Simulation summary

Crystal, Space group, expt., Method, Remark, ω_max(Γ) [1/cm]
Ba2VSbO6, No. 123, -, MACE-MPA-0 (machine-learned potential), without LO-TO splitting, 536
Sb2RuFeO6, C2/m, -, MACE-MPA-0 (machine-learned potential), without LO-TO splitting, 637
ZnO (zinc monoxide), No. 136, "ZnO (P63mc): highest zone-centre phonon = 551.7 cm⁻¹ (single crystal, 10 K, inelastic neutron scattering)", r²SCAN, without LO-TO splitting, 590
InGaScAlS6, No. 8, -, SevenNet-0 (machine-learned potential), without LO-TO splitting, 362